We ran revTPSS on Y₂Sc₂AlN₅ [R3m] (+1% uniaxial strain along [1-100]) (remark: doubtful: the gap is so narrow that the bands may be crossed or inverted) and found that its calculated direct gap Eg,dir is 0.953 eV.
When BaGeAs2O8 [C2/m] (+1% biaxial strain in the (001) plane, other dimensions held) is calculated with SCAN, the calculated direct gap Eg,dir is 3.768 eV.
We ran GW (G0W0 from r²SCAN) on TiSi₂C₃ [P3m1] (-3% uniaxial strain along [0001]) and found that its calculated direct gap Eg,dir is 2.038 eV.
We ran DD-r²SCANH on 3R-WS₂ [R3m] (+1.5% shear strain between [1-100] and [11-20]) and found that its calculated direct gap Eg,dir is 2.356 eV. Experimentally, unstrained WS2 (3R, R3m) has a smallest direct gap of 2.06 eV (77 K, A exciton transition energy, exciton binding not added).
We ran DD-r²SCANH on B₂CTe [I4̄2d] and found that its calculated direct gap Eg,dir is 0.990 eV.
When Ti₂Pt₂GeSi [R3m] is calculated with DSH+SOC, the calculated direct gap Eg,dir is 1.870 eV.
We ran WC on YHfNO₂ [I2₁2₁2₁] (on the lattice of ScHfNO2) and found that its calculated direct gap Eg,dir is 2.929 eV.
We ran HSE06 on RbKBaSrBr₆ [R3] and found that its calculated direct gap Eg,dir is 5.702 eV.
When fergusonite LuNbO₄ (+2% biaxial strain in the (001) plane, other dimensions held) is calculated with TASK, the calculated direct gap Eg,dir is 4.814 eV.
When wurtzite InP [P63mc] (-0.8% biaxial strain in the (11-20) plane) is calculated with WC, the calculated direct gap Eg,dir is 0.648 eV. In experiments on InP (P63mc), the band gap is 1.42 eV (nanostructure, 300 K, photoluminescence).
When antiperovskite Sr₃NSb [Pm3̄m] (-2% biaxial strain in the (001) plane) is calculated with HSE06, the calculated direct gap Eg,dir is 0.808 eV. In experiments on Sr3NSb (Pm-3m), the optical gap is 1.15 eV (at an unstated temperature, by diffuse reflectance, on a powder).
We ran r2SCAN on Ba₂Ag₂S₂Se [C2/m] (+3% biaxial strain in the (001) plane) and found that its calculated direct gap Eg,dir is 1.463 eV.